DFT results

formula	space group	method	result	measured
sodium silver nickel chloride (NaAg2NiCl6)	P1	r2SCAN+U	Ni–Cl nearest-neighbor distance 2.40 angstrom; Ag–Cl nearest-neighbor distance 2.52 angstrom; Na–Cl nearest-neighbor distance 2.70 angstrom	-
rubidium yttrium neptunium sulfide (Rb4Y3NpS8)	R-3m	r2SCAN+rVV10	width of the fully spin-polarized energy window below the VBM 1.77 eV; opposite-spin conduction band edge above the CBM 0.14 eV	-
LaV(PO4)2	C2/m	r2SCAN+U shifted to the HSE06 gap	refractive index at 589 nm in a direction 18° from the a axis 1.74; refractive index n along [010] at λ = 589 nm 1.79; n(589 nm) at 19° from c 1.81	-
Ce3Sn intermetallic	Pm-3m	DFT (r2SCAN)	cell volume per atom 28.9 Å3/atom	volume 29.90 Å³/atom (diffraction)